Calculations on Pb2ZrTiO6 (space group Pmm2) (initialized in orthorhombic Pmm2) with GGA-PBEsol yield a ΔH_f of -2.5 eV per atom. Calculations on a free-standing 2D crystal of WSeS with SCAN yield a calculated lowest direct bandgap of 1.712 eV. With SCAN, we obtain for Ag2PbAsI (space group P3m1) (remark: without LO-TO splitting) an ω_max(Γ) of 193 1/cm. Calculations on InNbC2 (space group P63mc) (biaxial ε_∥ = -4.5%, (0001) plane) with GGA-PBEsol yield a reciprocal of the direction-averaged inverse hole effective mass of 1.049 m_e, an energy relative to the unstrained structure of 56.28 meV/atom and an average of the two in-plane principal stresses (tension taken as positive) of -13.47 GPa. Calculations on Hf3TaC4 (space group P4/mmm) with GGA-PBEsol yield a compression modulus of 272 GPa. Calculations on InGa2Al2N5 (space group R3m) ((11-20) in-plane biaxial strain of -2.4%, no out-of-plane cell relaxation) with r²SCAN yield an average electron effective mass of 0.24 m_e. Calculations on ReSSe (space group P-6m2) with PBE+D3(BJ) yield a cell parameter a of 3.165 angstrom, a lattice parameter c of 12.36 angstrom, a ρ of 9.208 g/cm^3 and a mean nearest-neighbour distance of 2.467 angstrom. Calculations on Ca3NP (space group Pm-3m) with GGA-PBEsol (remark: without LO-TO splitting) yield an ω_max(Γ) of 386 1/cm. With r²SCAN, we obtain for CdHg3Zn2S6 (space group P3m1) (remark: doubtful) a ΔH_f of -0.5 eV per atom. With DFT-LDA, we obtain for H2PbNi2As2O10 (space group C2/m) (constrained to the H2PbRu2As2O10 lattice) a largest single-site spin moment (m_max) of 0.708 μ_B. Calculations on PbSe (space group F-43m) with r²SCAN (remark: doubtful: it includes the strain energy of another functional's geometry) yield a ΔH_f of -0.4 eV per atom. In the lab, PbSe (Fm-3m) shows a formation enthalpy of -102.9 kJ/mol, or -0.5332 eV/atom (298 K). With GGA-PBEsol, we obtain for Cd3ZnSe4 (space group Cmmm) a ΔH_f of -0.4 eV per atom. Calculations on Zr3Nb3SnSb (space group R3) with PET-OMat-S (machine-learned potential) yield an average volume per atom of 21 Å³ per atom. Calculations on LiMgPdHg (space group F-43m) with GGA-PBEsol yield a near-Fermi-level density of states (DOS, window half-width ≈ 0.2 eV) of 0.346 states/eV per atom and an average v_F of 9.712 10⁵ m/s. Calculations on MnCo7 (space group P4/mmm) (biaxial ε_∥ = +2.4%, (001) plane) with GGA-PBEsol yield a near-Fermi-level density of states (DOS, window half-width ≈ 0.2 eV) of 1.500 states/eV per atom, a spin polarization around the Fermi energy of -23.38 %, a largest single-site spin moment (m_max) of 1.726 μ_B and an average of the two in-plane principal stresses (tension taken as positive) of 6.154 GPa. With r²SCAN, we obtain for MoNBr (space group Cmmm) (at 6 GPa) a near-Fermi-level density of states (DOS, window half-width ≈ 0.2 eV) of 0.621 states/eV per atom. Calculations on hexagonal Co2Ge (space group P63/mmc) with WC yield a near-Fermi-level density of states (DOS, window half-width ≈ 0.2 eV) of 1.107 states/eV per atom. Calculations on SnGe2S3 (space group P-3m1) with SevenNet-l3i5 (machine-learned potential) yield a compression modulus of 59 GPa. Calculations on magnetite (Fe3O4) (space group Fd-3m) (+0.8% biaxial strain in the (001) plane) with GGA-PBEsol yield an average volume per atom of 10 Å³ per atom. Experiment gives unstrained Fe3O4 (Fd-3m) a volume of 10.53 Å³/atom (10 K, diffraction). With PET-OMAD-S+D3(BJ) (machine-learned potential), we obtain for SnS2 (space group I-42d) a Debye temperature (elastic) of 209.1 K. With PET-MAD-S 1.6 (machine-learned potential), we obtain for In2GaAl3N6 (space group P3m1) (external pressure of 2.5 GPa) an average volume per atom of 12 Å³ per atom. Calculations on SrTiO3 (space group R3m) with GGA-PBE yield a cell parameter a of 5.581 angstrom, a lattice parameter c of 6.860 angstrom, a ρ of 4.939 g/cm^3 and a mean nearest-neighbour distance of 2.058 angstrom. In the lab, SrTiO3 (Pm-3m) shows a density of 5.13 g/cm³ (specific gravity). With PET-MAD-S 1.6+D3(BJ) (machine-learned potential), we obtain for trigonal Te (space group P3121) a modulus of rigidity (Hill average) of 9.38 GPa, an E_Hill of 24.61 GPa, an elastic stiffness constant C11 of 28.15 GPa, an elastic stiffness constant C12 of 11.55 GPa, an elastic stiffness constant C13 of 21.90 GPa and an elastic stiffness constant C33 of 48.59 GPa. In experiments on it, the shear modulus is 16.7 GPa (A8), the Young's modulus is 41 GPa, the C11 is 34.4 GPa (single crystal), the C12 is 9 GPa (single crystal, 293 K, ultrasonic), the C13 is 25.7 GPa (trigonal, single crystal, 298 K) and the C33 is 72 GPa. With MACE-MPA-0 (machine-learned potential), we obtain for NiCuAl2 (space group P4/mmm) a compression modulus of 147 GPa. With PBE+U, we obtain for NiFe2MoO6 (space group R3) a cell parameter a of 5.253 angstrom and a lattice parameter c of 13.89 angstrom. With GGA-PBEsol, we obtain for B3PAs2 (space group Imm2) a reciprocal of the direction-averaged inverse hole effective mass of 0.257 m_e. With MS2, we obtain for Ru2CoAl3 (space group P-3m1) a near-Fermi-level density of states (DOS, window half-width ≈ 0.2 eV) of 0.467 states/eV per atom. With GGA-PBEsol, we obtain for HgZn7Te8 (space group Pm) an average volume per atom of 29 Å³ per atom. With GGA-PBE, we obtain for NaInS2 (space group R-3m) ((0001) in-plane biaxial strain of +2.4%, no out-of-plane cell relaxation) an energy relative to the unstrained structure of 8.973 meV/atom and an average of the two in-plane principal stresses (tension taken as positive) of 2.885 GPa. Calculations on Y2InGaSe6 (space group P-6m2) (external pressure of 6 GPa) with GGA-PBEsol yield a volume change of -7.675 %. Calculations on NaMgF3 (space group Cmcm) (Cmc21 symmetry before relaxation) with PET-MAD-S 1.6 (machine-learned potential) yield a Debye temperature (elastic) of 519.6 K. With SevenNet-l3i5 (machine-learned potential), we obtain for Zn2SSe (space group P63mc) a ΔH_f of -0.8 eV per atom.